First-principles data

With r2SCAN+rVV10, we obtain for 2H-WS2 (space group P63/mmc) an αa (300 K) of 5.6 ×10⁻⁶ K⁻¹, a thermal expansion coefficient along the b axis at 300 K of 5.6 ×10⁻⁶ K⁻¹ and a linear thermal expansion coefficient along the c axis at 300 K of 9.5 ×10⁻⁶ K⁻¹. With DFT (r2SCAN), we obtain for Ti5Si3 (space group P63/mcm) an αa (300 K) of 4.8 ×10⁻⁶ K⁻¹, a thermal expansion coefficient along the b axis at 300 K of 4.8 ×10⁻⁶ K⁻¹ and a linear thermal expansion coefficient along the c axis at 300 K of 13.7 ×10⁻⁶ K⁻¹. In experiments on Ti5Si3 (P63/mcm), the linear thermal expansion coefficient is 5.98 10⁻⁶/K (polycrystal, in the basal plane, 298 to 873 K, high-temperature X-ray diffraction) and the linear thermal expansion coefficient is 20.4 10⁻⁶/K (along c, 298 to 873 K, high-temperature X-ray diffraction). With DFT (r2SCAN), we obtain for Zn4BeS5 (space group I-4m2) an αa (300 K) of 7.1 ×10⁻⁶ K⁻¹, a thermal expansion coefficient along the b axis at 300 K of 7.1 ×10⁻⁶ K⁻¹ and a linear thermal expansion coefficient along the c axis at 300 K of 7.3 ×10⁻⁶ K⁻¹. Calculations on alpha-tungsten monoboride with DFT (r2SCAN) yield an αa (300 K) of 6.0 ×10⁻⁶ K⁻¹, a thermal expansion coefficient along the b axis at 300 K of 6.0 ×10⁻⁶ K⁻¹ and a linear thermal expansion coefficient along the c axis at 300 K of 4.3 ×10⁻⁶ K⁻¹. When it is measured, the linear thermal expansion coefficient is 6.9 10⁻⁶/K (ceramic) and the linear thermal expansion coefficient is 6.9 10⁻⁶/K (293 to 2478 K, approximate). With DFT (r2SCAN), we obtain for La3Ta2N6 (space group I4/mmm) an αa (300 K) of 6.4 ×10⁻⁶ K⁻¹, a thermal expansion coefficient along the b axis at 300 K of 6.4 ×10⁻⁶ K⁻¹ and a linear thermal expansion coefficient along the c axis at 300 K of 11.5 ×10⁻⁶ K⁻¹. Calculations on chalcopyrite cadmium tin arsenide with r2SCAN+rVV10 yield an αa (300 K) of 6.6 ×10⁻⁶ K⁻¹, a thermal expansion coefficient along the b axis at 300 K of 6.6 ×10⁻⁶ K⁻¹ and a linear thermal expansion coefficient along the c axis at 300 K of 2.6 ×10⁻⁶ K⁻¹. Measurements on it find a linear thermal expansion coefficient of 4.7 10⁻⁶/K (300 K) and a linear thermal expansion coefficient of 4.5 10⁻⁶/K (along c, 300 K). Calculations on Cu4O3 (space group I41/amd) with DFT (r2SCAN) yield an αa (300 K) of 7.8 ×10⁻⁶ K⁻¹, a thermal expansion coefficient along the b axis at 300 K of 7.8 ×10⁻⁶ K⁻¹ and a linear thermal expansion coefficient along the c axis at 300 K of -1.5 ×10⁻⁶ K⁻¹. With DFT (r2SCAN), we obtain for rutile MgF2 (space group P42/mnm) an αa (300 K) of 8.0 ×10⁻⁶ K⁻¹, a thermal expansion coefficient along the b axis at 300 K of 8.0 ×10⁻⁶ K⁻¹ and a linear thermal expansion coefficient along the c axis at 300 K of 13.4 ×10⁻⁶ K⁻¹. Experiment gives it a linear thermal expansion coefficient of 9.4 10⁻⁶/K (single crystal, in the basal plane, 300 K) and a linear thermal expansion coefficient of 14.5 10⁻⁶/K (along c, 293 K).